DFT results

Compound & Space group & Case & Method & Remark & Result & measured \\
\hline
C2Sc & P6/mmm & - & r2SCAN meta-GGA & - & DOS within ~0.2 eV of E_F 0.330 states/eV per atom; average Fermi velocity 6.716 10⁵ m/s & - \\
rock-salt ZrC & Fm-3m & - & r2SCAN meta-GGA & without LO-TO splitting & ω_max(Γ) 405 cm⁻¹ & zone-centre TO phonon 13 THz (zone-centre optical mode, TO and LO not distinguished) \\
Al2As3Ga & P3m1 & - & PET-OMAD-S (machine-learned potential) & without LO-TO splitting & ω_max(Γ) 363 cm⁻¹ & - \\
3C-SiC & F-43m & +4.5% uniaxial strain along [111] & vdW-DF-cx & - & strain-induced change in total energy 32.84 meV atom⁻¹; uniaxial stress (tension positive) 21.36 GPa & - \\
magnesium carbodiimide & R-3m & - & BLYP & - & orientationally averaged effective hole mass (harmonic average) 1.268 m_e & - \\
Cu3Sn & P63/mmc & - & DFT (PBEsol) & - & bulk resistivity at room temperature 7 micro-ohm cm & Cu3Sn (Cmcm): resistivity 8.93 μΩ cm (polycrystal, 295 K, van der Pauw) \\
wurtzite GaP & P63mc & - & TASK & - & computed E_g^dir 2.347 eV & GaP (P63mc): band gap 2.19 eV (nanostructure, film, 10 K, photoluminescence excitation) \\
AlCuTi2 & P4/mmm & - & r2SCAN meta-GGA & - & C33 177.5 GPa; C44 104.2 GPa; Poisson's ratio (Hill) 0.294; longitudinal sound speed in the polycrystalline material 6.415 km s⁻¹; polycrystalline transverse sound velocity 3.462 km s⁻¹; θ_D from the mean sound velocity 466.4 K & - \\
half-Heusler MgNiSb & F-43m & - & DFT (PBEsol) & without LO-TO splitting & ω_max(Γ) 259 cm⁻¹ & - \\
rock-salt scandium monoarsenide & - & +2.4% biaxial strain in the (001) plane, other dimensions held & DFT (PBE) & - & computed band gap 0.0 eV & unstrained ScAs (Fm-3m): band gap 0 eV (metallic, no gap) \\
Ag3Sb & Pmm2 & - & PET-MAD-S 1.6 (machine-learned potential) & - & min. optical phonon freq. at Γ (imag. as negative) 45.92 cm⁻¹ & - \\
BeZnS2 & R3m & +1.5% uniaxial strain along [0001] & DFT (PBE) & - & computed E_g^dir 3.196 eV & - \\